Stillinger-Weber (force field) predicts that zinc-blende cadmium monosulfide [F-43m] has a volume of 24.8 Å³/atom. Measurements on CdS (F-43m) find a volume of 24.81 Å³/atom (diffraction).